First-principles data

crystal & space group & case & method & result & measured \\
\hline
Ge3SeS5 & R3, #146 & - & LDA & computed minimum direct band gap 0.551 eV & - \\
Ag2Cs3Cl2Br3 & I4/mmm, #139 & -2% uniaxial strain parallel to [110] & rev-vdW-DF2 & computed minimum direct band gap 2.447 eV & - \\
AlSiP & R3m, #160 & (11-20) biaxial strain, ε = +0.75% & HSE06 & computed minimum direct band gap 2.584 eV & - \\
Al4Se3S & Cm, #8 & - & LDA & computed minimum direct band gap 1.375 eV & - \\
Ca2SeTe & P-6m2, #187 & - & PBE0+SOC & computed minimum direct band gap 3.830 eV & - \\
HgPbTeSe & Cm, #8 & - & B1WC & computed minimum direct band gap 1.744 eV & - \\
CdSrNBr & R-3m, #166 & - & DD-PBE0 & computed minimum direct band gap 2.153 eV & - \\
Cd5SSe3Te & R3m & at 8 GPa & HSE06 & computed minimum direct band gap 1.015 eV & - \\
InLiP & P-3m1, #164 & - & PBEsol+D3(BJ) & computed minimum direct band gap 0.782 eV & - \\
NbScCa2O6 & R-3, #148 & cell parameters taken from Sr2ScNbO6 & TPSSh & computed minimum direct band gap 4.285 eV & - \\
AgKSe & P4/nmm, #129 & [001], [110] shear strain component = +1.8% & r2SCAN & computed minimum direct band gap 0.939 eV & - \\
TlSe-type thallium indium telluride & - & P = 3 GPa & TASK & computed minimum direct band gap 1.374 eV & - \\
Al2InP3 & I-4m2, #119 & (001) biaxial strain, ε = +2% & HSE06 & computed minimum direct band gap 2.504 eV & - \\
Pb2TlKCl6 & R3, #146 & (10-10) in-plane biaxial strain of +3%, no out-of-plane cell relaxation & PBEsol & computed minimum direct band gap 2.893 eV & - \\
ZnCu2SiS2Se2 & Fmm2, #42 & P = 4 GPa & HSE06 & computed minimum direct band gap 2.165 eV & - \\
IBr3 & P-1 & at 2 GPa & rVV10 & computed minimum direct band gap 0.594 eV & - \\
Li3FrS2 & P-3m1, #164 & (10-10) biaxial strain, ε = -2% & DD-PBE0 & computed minimum direct band gap 5.108 eV & - \\
lead(II) titanate (PbTiO3) & P21/m, #11 & (100) biaxial strain, ε = +3% & DD-PBE0+SOC & computed minimum direct band gap 4.305 eV & - \\
RuAsP & Pmn21, #31 & (001) biaxial strain, ε = +3% & HSE06 & computed minimum direct band gap 1.383 eV & - \\
Al3Ga2As3Sb2 & Imm2, #44 & (001) in-plane biaxial strain of +3%, no out-of-plane cell relaxation & HSE06 & computed minimum direct band gap 1.168 eV; elastic strain energy 19.86 meV atom⁻¹; ⟨σ∥⟩ (tension positive) 3.921 GPa & - \\
Y2W2Se9 & P-1 & - & HSE06 & computed minimum direct band gap 0.800 eV & - \\
Sr2In2Si2PN5 & P1 & - & HSE06 & computed minimum direct band gap 2.599 eV & - \\
Ba2WO5 & Pnma & - & r2SCAN & computed minimum direct band gap 3.324 eV & band gap 3.9 eV (powder, UV-vis diffuse reflectance) \\
AgYSSe & R3m & - & PBEsol+D3(BJ)+SOC & computed minimum direct band gap 1.833 eV & - \\